Simulation summary

AuTeI [P2₁/c, No. 14]; HSEsol; calculated min. direct gap 1.55 eV [observed: optical gap 0.9 eV (approximate value, spectral reflectance)]
cubic Y2O3 [Ia-3]; vdW-DF-cx; K_0 148 GPa [observed: bulk modulus 147 GPa (C-type cubic bixbyite, powder, high-pressure XRD)]
K3Cr2P3S12 [P21/c]; optB86b-vdW (remark: it relaxed far from the starting structure); Cr spin moment 2.63 μ_B
tetragonal BiOBr [P4/nmm, No. 129]; PBEsol; calculated min. direct gap 2.35 eV [observed: smallest direct gap 3.0 eV (293 K, optical absorption)]
tetragonal CsPb₂Br₅; r²SCAN+rVV10, corrected for spin-orbit coupling; formation enthalpy -1.3 eV/atom
α-SnSe [Pnma, No. 62]; MS2; elastic stiffness coefficient c33 40.4 GPa; elastic stiffness coefficient c44 41.6 GPa; elastic stiffness coefficient c66 19.2 GPa
NiO [Fm-3m]; HSE06; effective isotropic shear modulus μ 108 GPa; tensile modulus (isotropic) 276 GPa; isotropic Poisson's ratio 0.283; elastic stiffness coefficient c11 390 GPa; elastic stiffness coefficient c12 123 GPa; elastic stiffness coefficient c13 123 GPa [observed: shear modulus 90.77 GPa (single crystal, 298 K), Young's modulus 231.9 GPa (single crystal, 298 K), Poisson's ratio 0.28 (single crystal, 298 K), C11 334 GPa (read from graph), C12 125 GPa]
KVO₃ [Pbcm, No. 57]; r²SCAN+rVV10; crystal cohesive energy 5.45 eV/atom